{"formula": "TiGeO4", "sg": "Cmmm, No. 65", "case": "(001) plane strained biaxially by -0.8%", "xc": "B3LYP", "calculated direct gap E_g,dir [eV]": 3.085}
{"formula": "lithium zinc phosphide (LiZnP)", "sg": "F-43m, No. 216", "case": "+1% axial strain along [001] at fixed cross-section", "xc": "GW (G₀W₀@PBE)", "calculated direct gap E_g,dir [eV]": 2.399}
{"formula": "ordered Ba0.5Sr0.5HfO3", "sg": "P4/mmm, No. 123", "case": "-1% strain applied along the [110] axis", "xc": "HSE06@PBE", "remark": "doubtful: the cells may differ in a second way, such as a distortion that only some of them made, so their differences needn't come from the stated change", "calculated direct gap E_g,dir [eV]": 5.559}
{"formula": "ordered Mg0.75Zn0.25S0.75Se0.25", "sg": "Pmm2, No. 25", "case": "(001) plane strained biaxially by -3%", "xc": "GLLB-SC", "calculated direct gap E_g,dir [eV]": 4.702}
{"formula": "ordered Rb0.5Na0.5F", "sg": "R-3m, No. 166", "case": "in the unit cell of CsNaF2", "xc": "HSE06@PBE", "calculated direct gap E_g,dir [eV]": 7.221}
{"formula": "ZrPb3O5", "sg": "I4/mcm, No. 140", "xc": "DFT (LDA)", "calculated direct gap E_g,dir [eV]": 1.592}
{"formula": "alpha-MgCl2", "sg": "R-3m", "xc": "PBE+D3(BJ)", "calculated direct gap E_g,dir [eV]": 5.583, "experiment": "band gap = 9.2 eV"}
{"formula": "ZrSi2O6", "sg": "C222, No. 21", "case": "in the unit cell of GeSi2O6", "xc": "PBE0", "calculated direct gap E_g,dir [eV]": 7.094}
{"formula": "CsAgO", "sg": "Cmcm", "xc": "DFT-PBE", "calculated direct gap E_g,dir [eV]": 1.461}
{"formula": "PtZrS2Se2", "sg": "P-3m1, No. 164", "xc": "rev-vdW-DF2", "remark": "doubtful: the gap is so narrow that the bands may be crossed or inverted", "calculated direct gap E_g,dir [eV]": 0.626}
{"formula": "wurtzite AlP", "sg": "P63mc", "xc": "DFT-HSE06", "calculated direct gap E_g,dir [eV]": 3.276, "experiment": "AlP (F-43m): smallest direct gap = 3.6 eV (298 K)"}
{"formula": "tetragonal hafnium oxide", "case": "(001) plane strained biaxially by +1%", "xc": "PBE0@PBE", "calculated direct gap E_g,dir [eV]": 7.220, "experiment": "unstrained HfO2 (monoclinic, P21/c): smallest direct gap = 5.61 eV (powder, 300 K, diffuse reflectance)"}